Calculations on hexagonal lithium zinc antimonide (space group P6$_{3}$mc, #186) with r2SCAN0 yield a theoretical minimum vertical band gap of 1.892 eV.

With GW (G₀W₀@PBE), we obtain for Ba$_{2}$GaO$_{3}$Br (space group P4/nmm, #129) (on the lattice of Ba2InO3Br) a theoretical minimum vertical band gap of 2.781 eV.

Calculations on CaMgSF2 (space group P4mm) (on the lattice of SrMgSF2) with HSE06 yield a theoretical minimum vertical band gap of 4.370 eV.

With HSE06, we obtain for ordered CdSnP$_{1.5}$Sb$_{0.5}$ (space group C2, #5) (+4.5% biaxial strain in the (010) plane, other dimensions held) a theoretical minimum vertical band gap of 0.311 eV.

With revPBE0, we obtain for GaAl$_{6}$P$_{6}$As (space group R3m, #160) a theoretical minimum vertical band gap of 3.484 eV.

With HSE06, we obtain for ordered AlAs$_{0.5}$Sb$_{0.5}$ (space group R3m, #160) (+1% uniaxial strain along [11-20], other dimensions held) a theoretical minimum vertical band gap of 1.066 eV.

Calculations on ZnYScSSe$_{3}$ (space group P1, #1) (on the lattice of ZnScInSSe3) with HSE06 yield a theoretical minimum vertical band gap of 3.182 eV.

Calculations on NaZnSeH (space group R$\bar{3}$m, #166) with DSH yield a theoretical minimum vertical band gap of 4.272 eV.

With HSE06, we obtain for ordered In$_{0.5}$Ga$_{0.5}$N (space group P3m1, #156) (-3% uniaxial strain along [0001]) a theoretical minimum vertical band gap of 1.636 eV, a strain energy of 10.44 meV atom⁻¹ and a uniaxial tensile stress (negative in compression) of -8.034 GPa. Measurements on In0.5Ga0.5N (alloy, wurtzite, P63mc) find a band gap of 1.75 eV (film, 295 K, optical absorption).

Calculations on ordered Ba$_{0.5}$Sr$_{0.25}$Ca$_{0.25}$S (space group P2/m, #10) (+2.25% uniaxial strain along [100], other dimensions held) with WC yield a theoretical minimum vertical band gap of 2.049 eV.

With r2SCANh, we obtain for Al2NP (space group P3m1) (at 7.5 GPa) a theoretical minimum vertical band gap of 0.501 eV.

With r²SCAN, we obtain for Mg$_{2}$NBr (space group R3m, #160) a theoretical minimum vertical band gap of 2.521 eV.

Calculations on CuAlSnS$_{4}$ (space group I$\bar{4}$, #82) (on the lattice of CuAlSnSe4) with HSE06 yield a theoretical minimum vertical band gap of 2.273 eV.

Calculations on Rb2MgSiS4 (space group I-42m) with PBEsol yield a theoretical minimum vertical band gap of 3.603 eV.

Calculations on Hg$_{2}$GeTe$_{4}$ (space group I$\bar{4}$2m, #121) with rev-vdW-DF2 yield a theoretical minimum vertical band gap of 0.264 eV. As measured, Hg2GeTe4 (I-4) has a band gap of 0.4 eV (polycrystal, Goldsmid-Sharp estimate from the measured Seebeck maximum).

Calculations on MgIn2TiO6 (space group R3) with DD-PBE0 yield a theoretical minimum vertical band gap of 4.892 eV.